Simulation summary

At the r2SCAN level, PrScO3 in Pnma shows a static relative permittivity of 24. Experimentally, PrScO3 (Pnma) has a static permittivity of 29 (film, along b, microwave microscopy).
According to G0W0 from HSE06, Ba2GaSe4 in P21/c (on the r2SCAN+rVV10 structure) has a calculated bandgap energy of 2.7 eV. Experiment gives it a band gap of 1.63 eV (UV/vis/NIR diffuse reflectance).
According to vdW-DF2, Ga4Mn in Im-3m has an a-axis length of 5.804 Å. Experimentally, it has a = 5.596 Å (cubic PtHg4 type, 300 K, powder X-ray diffraction).
At the r2SCAN+rVV10 level, NbFeSb in F-43m shows a spin moment per Nb atom of 0.00 μB and a spin moment per Fe atom of 0.00 μB.
At the BEEF-vdW level, Fe4O5 in Cmcm shows a spin moment per Fe atom of 3.50 μB and a spin moment per O atom of 0.17 μB.
At the vdW-DF3-opt2 level, hcp holmium shows an elastic constant C33 of 91.7 GPa, an elastic constant C44 of 26.9 GPa and an elastic constant C66 of 27.0 GPa. Experimentally, it has a C33 of 79.6 GPa (single crystal) and a C44 of 26.1 GPa (hcp, 300 K).
At the rVV10 level, β-MgMoO4 in C2/m shows an average volume per atom of 14 Å³ per atom. As measured, it has a volume of 13.23 Å³/atom (293 K, diffraction).
At the revPBE level, orthorhombic CuFe2S3 shows a spin moment per Fe atom of 2.89 μB. Experimentally, CuFe2S3 (Pnma) has an ordered moment of 3.2 μB (orthorhombic cubanite, single crystal, for Fe, neutron diffraction).
According to HSEsol, GdH2NO5 in P21 has a spin moment per Gd atom of 6.89 μB.
According to MS2, clinopyroxene calcium magnesium disilicate has a calculated bandgap energy of 5.6 eV.
According to G0W0 from r2SCAN, In(OH)3 in R-3 (on the r2SCAN structure) has a calculated bandgap energy of 5.6 eV. Measurements on In(OH)3 (Im-3) find a band gap of 5.17 eV.
At the B3LYP level, rock-salt cobaltous oxide shows an ω_max(Γ) with LO-TO splitting of 549 cm^-1 and a zone-centre longitudinal optic mode frequency of 549 cm^-1. As measured, it has a zone-centre LO phonon of 542 cm⁻¹ (NaCl structure).